Simulation summary

Crystal & Space group & Case & Method & Remark & Calculated energy band gap [eV] & expt. \\
\hline
Cs$_{2}$Cd$_{3}$Te$_{4}$ & Ibam & - & HSE06 & - & 2.42 & band gap = 2.45 eV (single crystal, direct, undoped) \\
NaInSe$_{2}$ & R$\bar{3}$m & - & PBE & - & 0.98 & - \\
CoSb3 & Im-3 & on the r2SCAN structure & HSE06 with spin-orbit coupling & - & 0.62 & band gap = 0.04 eV (skutterudite, single crystal, Shubnikov-de Haas) \\
CsGeB$_{3}$O$_{7}$ & Pna2$_{1}$ & - & HSE06 & - & 6.64 & band gap = 5.76 eV \\
1T-VSe2 & P-3m1 & - & optB86b-vdW & - & 0.00 & - \\
Ba$_{3}$Gd$_{2}$P$_{4}$S$_{16}$ & Pbcn & - & PBE0 & - & 4.20 & - \\
KTaO3 & Pm-3m & on the r2SCAN structure & G₀W₀@r²SCAN & - & 3.94 & band gap = 3.55 eV (295 K, spectroscopic ellipsometry) \\
Tb$_{4}$GaSbS$_{9}$ & Aea2 & - & HSE06, corrected for spin-orbit coupling & 4f levels left out & 3.08 & band gap = 2.44 eV (orthorhombic) \\
rhombohedral indium(II) selenide & - & - & optB86b-vdW & - & 0.23 & band gap = 1.25 eV (γ, single crystal, 298 K, PL peak energy, exfoliated multilayer flake about 20 nm thick, photoluminescence) \\
hexagonal perovskite Ba$_{5}$Ta$_{4}$O$_{15}$ & - & based on the r2SCAN crystal structure & DD-r²SCANH with spin-orbit coupling & - & 5.31 & optical gap = 3.97 eV (hexagonal layered perovskite, powder, 298 K, UV-vis diffuse reflectance) \\
spinel-type potassium cadmium cyanide & - & - & HSE06+D3 & - & 7.68 & - \\
Zn$_{2}$Mo$_{3}$O$_{8}$ & P6$_{3}$mc & - & rVV10 & - & 1.60 & band gap = 1.75 eV (polar hexagonal A2Mo3O8 (kamiokite type), single crystal, optical transmittance) \\
Ba$_{3}$P$_{3}$O$_{10}$Cl & Pca2$_{1}$ & based on the r2SCAN crystal structure & HISS & - & 7.93 & - \\
α-copper indium selenide & - & based on the r2SCAN crystal structure & mTASK & - & 0.65 & band gap = 1.02 eV (chalcopyrite, 300 K) \\
Bi$_{2}$I$_{4}$O$_{13}$ & P2$_{1}$2$_{1}$2$_{1}$ & based on the r2SCAN crystal structure & HSE06 & - & 4.43 & - \\
Bi$_{2}$CdS$_{4}$ & C2/m & based on the r²SCAN-rVV10 crystal structure & an optimally tuned hybrid with spin-orbit coupling & - & 1.54 & - \\
scacchite (MnCl2) & R-3m & - & r2SCAN & - & 3.31 & - \\
rocksalt cadmium(II) oxide & - & - & optB86b-vdW & - & 0.00 & optical gap = 2.5 eV (direct) \\
Na2Ti3O7 & P21/m & - & HSE06+D3 & - & 4.95 & optical gap = 3.7 eV (pristine, undoped, UV-vis diffuse reflectance) \\
barium manganese arsenide (BaMn$_{2}$As$_{2}$) & I4/mmm & based on the r2SCAN crystal structure & HISS & - & 1.26 & band gap = 0.86 eV (single crystal, infrared transmission) \\
half-Heusler lithium zinc nitride & - & based on the r2SCAN crystal structure & HISS & - & 2.67 & band gap = 1.98 eV (photoacoustic spectroscopy) \\
BiCu3O2(SeO3)2Cl & Pmmn & - & PBE0 & - & 3.96 & - \\
defect chalcopyrite cadmium gallium sulfide & I$\bar{4}$ & - & vdW-DF2 & - & 1.64 & band gap = 3.58 eV (300 K) \\
mullite-type BiMn$_{2}$O$_{5}$ & - & - & PBE0 & - & 3.65 & band gap = 1.2 eV (approximate value) \\